Compound	Space group	System	measured	Functional	Remark	Average volume per atom [A^3/atom]
Ti2C	P-3m1	-	-	AM05	-	12.9
tetragonal Sc2FeGaC	P4/mmm	-	-	r²SCAN+rVV10	-	14.8
orthorhombic BaCr3O4	Cmmm	-	-	r2SCAN	not the ground state	15.9
tetragonal NaCa2GaO4	I-42m	-	-	vdW-DF3-opt1	-	14.4
rhombohedral ScYAsSb	R3m	-	-	optB88-vdW	-	24.9
Cu4ZnCdSn2S8	C2	+1% biaxial strain in the (001) plane	-	PBEsol	-	20.3
tetragonal CaNiN	P42/mmc	-	volume = 14.98 Å³/atom (diffraction)	r2SCAN	-	14.6
tetragonal Ti3Ru2Ir	I4/mmm	-1.2% biaxial strain in the (001) plane	-	r2SCAN	-	14.4
tetragonal Cu2CdGeSe4	-	-	-	PBEsol	-	22.7
tetragonal AgCuBi	I4/mmm	-	-	PBEsol	-	19.5
hexagonal YNi2Ga	P63/mmc	-	-	BEEF-vdW	-	16.7
InGa4P5	Cm	-	-	PBEsol	-	21.1
orthorhombic CaZrO3	Pnma	at 12 GPa	CaZrO3 (Pnma) at ambient pressure: volume = 12.87 Å³/atom (diffraction)	PBEsol	-	11.9
tetragonal Ag3LaZr2	P4/mmm	-	-	BEEF-vdW	-	23.1
trigonal Ag7Ga2	P-3m1	+2% uniaxial strain along [0001]	-	SevenNet-0 (machine-learned potential)	-	17.8
cubic Mn6FeGaC2	Fm-3m	-	-	MACE-MPA-0 (machine-learned potential)	-	11.1